DFT results

Calculations on pyrochlore Ti2Y2O7 (Fd-3m) (gap: HSE06, wavelength: 589, thickness: 500) with an independent-particle absorption spectrum (r2SCAN, shifted to HSE06's gap) yield a theoretical absorption onset relative to the band gap of 0.03 eV, an index of refraction at 589 nm of 2.25 and a birefringence (λ = 589 nm) of 0.000. As measured, it has a refractive index of 2.34 (quoted bulk value).
With r2SCAN+U+rVV10, we obtain for the (10-10) surface of 2H-AgCoO2 (P63/mmc) (no spin) a specific surface energy of 1.60 J m⁻².
With DFT-r2SCAN, we obtain for NiAs-type AlP a bulk elastic modulus of 114 GPa. As measured, AlP (F-43m) has a bulk modulus of 95 GPa.
With r2SCAN+rVV10, we obtain for SnIn2ZnO6 (Ibca) a cell volume per atom of 12.3 A^3/atom.
Calculations on Ga2NiHo (Cmcm) with DFT-r2SCAN yield a mass per unit volume of 8.98 g cm⁻³, a decomposition energy ΔE_d (compound minus competing phases) of -34 meV atom⁻¹ and a D(E_F) of 0.36 per eV per atom.
Calculations on Li10BaMg2 (Fmmm) with r2SCAN+rVV10 yield a formation enthalpy of 0.01 eV atom⁻¹.
Calculations on the (0001) surface of 1T-NiTe2 (P-3m1) (no spin) with r2SCAN+D4 yield an electron work function of 4.66 eV. Measurements on it find a work function of 4.5 eV (single crystal, (0001) face, 300 K, low-energy cutoff in two-photon photoemission).
With DFT-r2SCAN, we obtain for LuGa(BO3)2 (R-3) a bulk elastic modulus of 185 GPa.
With G₀W₀@r2SCAN, before the exciton, we obtain for Be2ZnSe3 (Cc) a theoretical G0W0 band gap without excitonic effects of 4.16 eV.
With DFT-r2SCAN, we obtain for Li2HfMoO6 (R3) a mass per unit volume of 6.02 g cm⁻³, a decomposition energy ΔE_d (compound minus competing phases) of 94 meV atom⁻¹ and a cohesive energy (E_coh) of 5.89 eV atom⁻¹.
With r2SCAN+rVV10, we obtain for GeSeS (P21/c) a cell volume per atom of 25.7 A^3/atom.
With DFT-r2SCAN, we obtain for the Mo2LaTlO8 (112) surface (I-4) a specific surface energy of 0.35 J m⁻².
With r2SCAN+rVV10, we obtain for Ca4ZrN4 (P-1) a formation enthalpy of -1.37 eV atom⁻¹.
With DFT-r2SCAN, we obtain for Al2CuO4 spinel (remark: the magnetic order is undecided) a magnetic moment of 0.00 μB per atom.
With r2SCAN+rVV10, we obtain for FeIr4 (I4/m) a magnetic moment of 0.00 μB per atom.
With DFT-r2SCAN, we obtain for the TaHf2C3 (203) surface (Pnma) an electron work function of 3.48 eV.